DFT results

In3GaSb4 (space group Pmm2)
functional: DFT-PBEsol
incompressibility: 45 GPa

Ga1 Li1 O2 (space group P4₁2₁2), same cell size and shape as LiInO₂
functional: DFT-HSE06
computed smallest valence-to-conduction band gap at the same k-point: 4.417 eV
measured: unstrained Ga1 Li1 O2 (orthorhombic, Pna21): band gap = 5.6 eV

Nb3Ni4C7 (space group Cmcm)
functional: DFT-PBE
total magnetic moment per atom: 0.00 Bohr magnetons per atom

rhombohedral ScCuO₂, ε_[0001] = +2.4%, uniaxial
functional: DFT-PBE
remark: doubtful
uniaxial stress σ (positive in tension): 7.275 GPa

Zr2Pt2Te3Se5, sheet
functional: DFT-PBE
mean nearest-neighbor separation: 2.616 angstrom
z_max − z_min of the atomic positions: 3.735 angstrom
lattice constant a: 7.632 angstrom
lattice parameter b: 12.64 angstrom
⟨d⟩ from the Pt site to its 6 NNs: 2.629 angstrom

Hf2S3Te (space group P3m1)
functional: DFT-PBE
DOS within ~0.2 eV of EF: 0.215 states/eV per atom

CaB2SnO6 (space group R-3), -1.5% biaxial strain in the (10-10) plane, other dimensions held
functional: DFT-PBE
remark: doubtful
mh* (harmonic average over directions): 2.422 m0

In2GeSiO7 (space group Cm), +0.75% uniaxial strain along [100]
functional: DFT-PBEsol
lattice constant a: 6.650 angstrom
lattice parameter b: 8.749 angstrom
cell length c: 4.840 angstrom
crystallographic density Dx: 5.337 g/cm3
mean nearest-neighbor separation: 1.763 angstrom
distance from oxygen to the closest atom in its first coordination shell: 1.615 angstrom

Ba2 Mn1 Mo1 O6 (space group Fm3̄m)
functional: DFT-PBEsol
volume per atom: 12.9 Å^3/atom
measured: volume = 13.69 Å³/atom (diffraction)

Eu6 Ir6 P17 (space group I4̄3m)
functional: PBE+U
maximum site-projected spin moment: 6.680 μB

Ge1 P1, nanosheet, isotropic in-plane strain of +0.75%
functional: PET-OMAD-S (machine-learned potential)
minimum optical phonon frequency ω_min at the Γ point (imaginary modes negative): 60.32 1/cm

Sb2S3, sheet, +2% biaxial strain in its plane
functional: DFT-HSE06
EA: 4.66 eV

Y4P2Se3 (space group P-6m2)
functional: MACE-MPA-0 (machine-learned potential)
volume per atom: 27.4 Å^3/atom

Al3 Ni1 W1 (space group I4mm), at 10 GPa
functional: rev-vdW-DF2
volume per atom: 13.3 Å^3/atom

Cd2 S3 Zn1 (space group P3m1)
functional: DFT-PBEsol
mh* (harmonic average over directions): 0.315 m0

Hf1 N3 Nb1 Zr1 (space group I4mm), under biaxial strain of +2% in the (110) plane
functional: MACE-MPA-0 (machine-learned potential)
volume per atom: 12.0 Å^3/atom

Al1 Ba2 O6 Ta1 (space group P4/mmm), under biaxial strain of +1% in the (001) plane
functional: DFT-PBEsol
lattice strain perpendicular to the (001) planes: -0.855 %

Ca3 O4 V1 (space group Pm3̄m)
functional: DFT-HSE06
maximum site-projected spin moment: 2.358 μB

As1 Fe1 Mn1 (space group P4/nmm)
functional: LAK
total magnetic moment per atom: 0.00 Bohr magnetons per atom

Cr2Au (space group I4/mmm), on the lattice of Cr2Tl
functional: DFT-r2SCAN
DOS within ~0.2 eV of EF: 1.212 states/eV per atom
average electron speed at the Fermi level: 2.783 10⁵ m/s

Al1 Ga1 Mg2 O8 Sc2 (space group Pm)
functional: DFT-HSE06
computed E_gap: 5.45 eV

21R-SiC, ε_[0001] = +1.5%, uniaxial
functional: DFT-PBEsol
effective mass of electrons: 0.51 m0
measured: unstrained SiC (alpha, wurtzite, P63mc): electron mass = 0.6 m_e (300 K)

Sn1 Ta3 (space group Pm3̄n)
functional: vdW-DF-C09
volume per atom: 18.4 Å^3/atom
measured: volume = 18.36 Å³/atom (diffraction)

Hf1 N6 Ti1 Zr4 (space group Cm), under biaxial strain of -1.2% in the (100) plane
functional: optB88-vdW
DOS within ~0.4 eV of EF: 0.305 states/eV per atom

Mo1 Se1 Te1, nanosheet
functional: DFT (LDA)
remark: doubtful
valence band maximum below the vacuum level: 5.77 eV

As3 Ga1 In3 Sb1 (space group R3m), under biaxial strain of +1% in the (0001) plane
functional: DFT-PBE
energy relative to the unstrained structure: 1.844 meV/atom
average in-plane stress (tensile positive): 1.002 GPa

As1 In3 P2 (space group Pmn2₁)
functional: DFT (LDA)
remark: doubtful: it includes the strain energy of another functional's geometry
ΔHf: -0.21 eV per atom

Mg1 O2 Zn1 (space group Pmc2₁), under uniaxial strain of +1.6% in the [100] direction, other dimensions fixed
functional: DFT-r2SCAN
effective mass of electrons: 0.30 m0

Cr2 O13 Sr2 Ti4 (space group C2/m)
functional: DFT-r2SCAN
maximum site-projected spin moment: 2.810 μB

Br1 Cs1 Ge1 I2 (space group P4/mmm), same cell size and shape as CsGeClI₂
functional: rev-vdW-DF2
minimum optical phonon frequency ω_min at the Γ point (imaginary modes negative): -101.5 1/cm

LaTaO4 (space group P-4m2)
functional: HSE06@PBE
computed smallest valence-to-conduction band gap at the same k-point: 4.512 eV

TiMoNb3Ru5 (space group Pm)
functional: DFT-PBEsol
remark: doubtful: it includes the strain energy of another functional's geometry
ΔHf: -0.20 eV per atom